Simulation summary

MgPtCuIn (space group F-43m) was studied in DFT (r2SCAN), where its magnetization M equals 0.00 μB/atom.
Within DFT (r2SCAN), Ta2NaRbO6 (space group Fm-3m, No. 225) is found to have a cell volume per atom of 12.7 Å³/atom.
Al2TiMgLa2 (space group C2/m, No. 12) was studied in DFT (r2SCAN), where its largest atom-resolved magnetic moment equals 1.34 μB, its net magnetization equals 0.00 T, its magnitude of the spin polarization at the Fermi level equals 0.0 % and its magnetic energy difference ΔE = E_other − EFM (lowest-energy other order) equals -48 meV per magnetic atom.
Within r2SCAN+rVV10, NaH4BO4 (space group P2_1, No. 4) is found to have a cell volume per atom of 8.2 Å³/atom. As measured, NaH4BO4 (P21/c) has a volume of 8.88 Å³/atom (diffraction).
SnAu2La5 (space group I4/mcm, No. 140) was studied in DFT-PBE, where its cell volume per atom equals 31.2 Å³/atom.
Fe7O10 (space group C2/m, No. 12) was studied in r2SCAN+U, where its ρ equals 4.84 g cm⁻³.
Within DFT-PBE, Ir2CeB (space group P6_222, No. 180) is found to have a ρ of 13.62 g cm⁻³, an E_coh of 6.98 eV atom⁻¹ and a D(EF) of 0.89 per eV per atom.
Within r2SCAN+rVV10, OsLa6I10 (space group P-1, No. 2) is found to have a cell volume per atom of 41.8 Å³/atom. As measured, it has a volume of 41.38 Å³/atom (293 K, diffraction).
Within DFT (r2SCAN), ZrN2 (space group I4/mcm) is found to have a formation enthalpy of -0.95 eV atom⁻¹.
ZnGeN2 (space group I-42d, No. 122) was studied in hybrid DFT (HSE06), where its calculated smallest direct band-gap energy Eg,dir equals 3.02 eV, its ρ equals 6.08 g cm⁻³ and its formation energy ΔEcp relative to the most competing phases equals 9 meV/atom. As measured, ZnGeN2 (Pna21) has a band gap of 3.2 eV.
Within DFT (r2SCAN), Pd3Mn3Ge2 (space group P-62m, No. 189) is found to have a largest atom-resolved magnetic moment of 3.87 μB, a net magnetization of 1.15 T, a magnitude of the spin polarization at the Fermi level of 16 % and a magnetic energy difference ΔE = E_other − EFM (lowest-energy other order) of 108 meV per magnetic atom.
LiF (space group Fm-3m) was studied in r2SCAN's bands and phonons, by Fröhlich's formula, where its larger of the electron and hole Fröhlich coupling constants, using r2SCAN phonons equals 11.
Within DFT (r2SCAN), Ni2CuRbS4 (space group C2/m, No. 12) is found to have a calculated smallest direct band-gap energy Eg,dir of 0.17 eV.
Mn2NaH3O (space group I-4m2, No. 119) was studied in DFT (r2SCAN), where its magnetization M equals 0.00 μB/atom.
Within DFT-PBE, BeLiF3 (space group P2_12_12_1, No. 19) is found to have a formation enthalpy of -3.13 eV atom⁻¹. When BeLiF3 (phase not stated) is measured, the formation enthalpy is -394.5 kcal/mol (298 K).
Within DFT-PBE, ThOTe (space group P4/nmm, No. 129) is found to have a ρ of 9.46 g cm⁻³, a formation energy ΔEcp relative to the most competing phases of -77 meV/atom and an E_coh of 6.55 eV atom⁻¹. As measured, it has a density of 9.72 g/cm³ (PbFCl type, X-ray density, X-ray diffraction).
Rb2CdSiTe4 (space group I-42m) was studied in r2SCAN+rVV10, where its cell volume per atom equals 34.6 Å³/atom.
Within hybrid DFT (HSE06), zavaritskite (BiOF) is found to have a calculated band gap of 4.46 eV. In the lab, it shows an optical gap of 3.67 eV (from a Tauc plot for an indirect gap, at an unstated temperature, by diffuse reflectance, on a powder).
Within G0W0 from r2SCAN, AgSrLiTe2 (space group P3m1, No. 156) (start: r²SCAN) is found to have a min. Eg^dir (G0W0, r2SCAN start) of 2.59 eV and an energy difference between the lowest direct and fundamental quasiparticle gaps (G₀W₀, r²SCAN starting point) of 0.00 eV.
GaCoLu2O6 (space group P2_1/c, No. 14) was studied in r2SCAN+U, where its cell volume per atom equals 10.3 Å³/atom.
Within DFT (r2SCAN), ZnAuHf3Sc (space group P4mm, No. 99) is found to have a shear modulus of elasticity of 56 GPa and a modulus of elasticity in tension of 144 GPa.
ZnFeCsP2 (space group P2_1/c, No. 14) was studied in r2SCAN+rVV10, where its magnetization M equals 0.00 μB/atom.
Within hybrid DFT (HSE06), modified pyrochlore Fe2RbF6 is found to have a calculated band gap of 0.00 eV.
Within DFT (r2SCAN), LiBiF4 (space group I41/a) is found to have a ρ of 6.22 g cm⁻³, a formation energy ΔEcp relative to the most competing phases of -1 meV/atom and an E_coh of 4.03 eV atom⁻¹.